{"formula": "trigonal Pb5Ge11 (lead germanide)", "sg": "P3m1, #156", "xc": "DFT-LDA", "remark": "doubtful: the k-mesh, or the interpolation on it, may be too coarse", "density of states within about 0.4 eV of the Fermi energy [states/eV per atom]": 0.227}
{"formula": "trigonal Hf2ZrVSe8 (hafnium zirconium vanadium selenide)", "sg": "P-3m1, #164", "xc": "rVV10", "density of states within about 0.4 eV of the Fermi energy [states/eV per atom]": 0.332, "near-EF spin polarization [%]": 58.70, "largest local magnetic moment (spin contribution) [Bohr magnetons]": 1.290}
{"formula": "tetragonal MgBa2Ca2Pd3O8", "sg": "P4/mmm, #123", "xc": "DFT (PBEsol)", "density of states within about 0.4 eV of the Fermi energy [states/eV per atom]": 0.315}
{"formula": "monoclinic Hf3RuN2 (hafnium ruthenium nitride)", "sg": "Cc, #9", "xc": "DFT (PBE)", "density of states within about 0.4 eV of the Fermi energy [states/eV per atom]": 0.531}
{"formula": "Zr4Co7Ge6", "sg": "Im-3m", "case": "+3% uniaxial strain along [001]", "xc": "DFT-LDA", "density of states within about 0.4 eV of the Fermi energy [states/eV per atom]": 0.561}
{"formula": "tetragonal NiAu2O4 (nickel gold oxide)", "sg": "I4_1/a, #88", "case": "(001)-plane biaxial strain: +1%, cell clamped out of plane", "xc": "DFT (PBE)", "remark": "doubtful", "density of states within about 0.4 eV of the Fermi energy [states/eV per atom]": 0.449}
{"formula": "Zr2NbN3", "sg": "Immm", "xc": "PW91", "density of states within about 0.4 eV of the Fermi energy [states/eV per atom]": 0.377}
{"formula": "orthorhombic Mn2RuPtAs2 (manganese ruthenium platinum arsenide)", "sg": "Pmn2_1, #31", "case": "in the Mn2RuPtP2 lattice", "xc": "r2SCAN meta-GGA", "density of states within about 0.4 eV of the Fermi energy [states/eV per atom]": 0.318, "near-EF spin polarization [%]": -12.10, "largest local magnetic moment (spin contribution) [Bohr magnetons]": 3.337}
{"formula": "hexagonal Mo3SnS8 (molybdenum tin sulfide)", "sg": "P-6m2, #187", "xc": "rev-vdW-DF2", "density of states within about 0.4 eV of the Fermi energy [states/eV per atom]": 0.109}
{"formula": "rhombohedral CsGa7 intermetallic", "sg": "R-3m, #166", "case": "[0001] axis strained uniaxially by +1%", "xc": "DFT-LDA", "density of states within about 0.4 eV of the Fermi energy [states/eV per atom]": 0.199, "strain energy [meV atom⁻¹]": 0.613, "uniaxial stress σ (positive in tension) [GPa]": 0.880}
{"formula": "C7Si5", "sg": "P3m1", "xc": "DFT (PBE)", "density of states within about 0.4 eV of the Fermi energy [states/eV per atom]": 0.161}
{"formula": "L10 PtFe", "sg": "P4/mmm", "xc": "DFT (PBEsol)", "density of states within about 0.4 eV of the Fermi energy [states/eV per atom]": 1.117, "largest local magnetic moment (spin contribution) [Bohr magnetons]": 2.979, "experiment": "ordered moment 2.8 μB (for Fe, by neutron diffraction, on a bulk sample)"}
{"formula": "monoclinic HfZrCN", "sg": "Cm, #8", "case": "[100] axis strained uniaxially by -0.8%", "xc": "vdW-DF-cx", "density of states within about 0.4 eV of the Fermi energy [states/eV per atom]": 0.228}
{"formula": "PtCu3Al8", "sg": "C222", "xc": "DFT-LDA", "density of states within about 0.4 eV of the Fermi energy [states/eV per atom]": 0.370}
{"formula": "monoclinic Ta3NbC4 (tantalum niobium carbide)", "sg": "P2/c, #13", "xc": "DFT (PBEsol)", "density of states within about 0.4 eV of the Fermi energy [states/eV per atom]": 0.318, "E − E(I4/mmm ordering) [meV atom⁻¹]": -0.875}
{"formula": "orthorhombic MnFe2Pt4Ni5 intermetallic", "sg": "Pmmm, #47", "xc": "DFT-LDA", "density of states within about 0.4 eV of the Fermi energy [states/eV per atom]": 0.961, "near-EF spin polarization [%]": -24.48, "largest local magnetic moment (spin contribution) [Bohr magnetons]": 3.201}
{"formula": "orthorhombic Ti3VSi8 (titanium vanadium silicide)", "sg": "Amm2, #38", "case": "under biaxial strain of -1.6% in the (001) plane", "xc": "SCAN", "density of states within about 0.4 eV of the Fermi energy [states/eV per atom]": 0.331}
{"formula": "monoclinic Mo2SiGe3", "sg": "Pm, #6", "xc": "DFT (PBEsol)", "density of states within about 0.4 eV of the Fermi energy [states/eV per atom]": 0.135}
{"formula": "monoclinic HfZr4TiN6 (hafnium zirconium titanium nitride)", "sg": "Cm, #8", "xc": "optB88-vdW", "density of states within about 0.4 eV of the Fermi energy [states/eV per atom]": 0.307}
{"formula": "cubic Cr4GaS8 (chromium gallium sulfide)", "sg": "F-43m, #216", "xc": "DFT (PBE)", "remark": "doubtful", "density of states within about 0.4 eV of the Fermi energy [states/eV per atom]": 0.300, "near-EF spin polarization [%]": 91.01}
{"formula": "WTi3O8", "sg": "Cmmm", "xc": "DFT (PBE)", "remark": "doubtful", "density of states within about 0.4 eV of the Fermi energy [states/eV per atom]": 0.504, "near-EF spin polarization [%]": 13.46}
{"formula": "Zr3Nb3CN5", "sg": "Cm", "case": "on the lattice of Ta3Nb3CN5", "xc": "DFT (PBE)", "density of states within about 0.4 eV of the Fermi energy [states/eV per atom]": 0.359}
{"formula": "tetragonal Ca3Cu2O4Cl2", "sg": "I4/mmm, #139", "case": "[001] axis strained uniaxially by +2.4%", "xc": "DFT (PBEsol)", "density of states within about 0.4 eV of the Fermi energy [states/eV per atom]": 0.140, "strain energy [meV atom⁻¹]": 1.133, "uniaxial stress σ (positive in tension) [GPa]": 0.932}
{"formula": "monoclinic Mo12Pt2AgAl intermetallic", "sg": "P2/m, #10", "case": "under biaxial strain of -3% in the (010) plane", "xc": "DFT (PBE)", "density of states within about 0.4 eV of the Fermi energy [states/eV per atom]": 0.788, "strain energy [meV atom⁻¹]": 48.62, "average in-plane stress (σxx + σyy)/2 (tensile > 0) [GPa]": -17.29}